Computed values

crystal  space group  functional  polycrystalline shear modulus G [GPa]  polycrystalline elastic modulus E [GPa]  isotropic Poisson ratio ν  single-crystal elastic constant C11 [GPa]  single-crystal elastic constant C12 [GPa]  single-crystal elastic constant C13 [GPa]  experimental value
ErVO4  I41/amd  r²SCAN+D3  57.9  154  0.333  283  56.6  94.8  C11 256.6 GPa (Brillouin scattering), C12 53 GPa (Brillouin scattering), C13 79 GPa (Brillouin scattering)
RuB2-type OsB2  -  revPBE+D3  189  477  0.262  584  190  128  Young's modulus 410 GPa (polycrystal, nanoindentation)
hexagonal CdSe  -  vdW-DF2  12.4  33.5  0.351  55.1  31.4  25.4  shear modulus 15.3 GPa, Young's modulus 41 GPa (polycrystal, 298 K), Poisson's ratio 0.37, C11 74.9 GPa (single crystal, 300 K), C12 45.16 GPa (hexagonal, single crystal, 298 K), C13 39.3 GPa (hexagonal, single crystal, constant electric field)
NiSO4·H2O  C2/c  BLYP  31.4  79.3  0.263  133  57.0  30.6  -
AlB2-type ScB2  -  r²SCANh  210  466  0.111  526  48.1  61.8  Young's modulus 480 GPa (experiment quoted from Levchenko et al.)
filled skutterudite Os4CeP12  -  vdW-DF-cx  123  302  0.229  358  100  100  -
Ti3GeC2  P63/mmc  rVV10  123  298  0.208  340  88.9  89.2  shear modulus 141 GPa (speed of sound), Young's modulus 340 GPa (300 K, ultrasonic pulse echo), Poisson's ratio 0.196 (polycrystal, 298 K, resonant ultrasound spectroscopy)
GdB6  Pm-3m  PBE+D3  101  255  0.258  484  21.2  21.2  Young's modulus 209 GPa (polycrystal, 96.7% dense), C11 467 GPa (single crystal, 200 K, ultrasonic), C12 51 GPa (single crystal, 200 K, ultrasonic)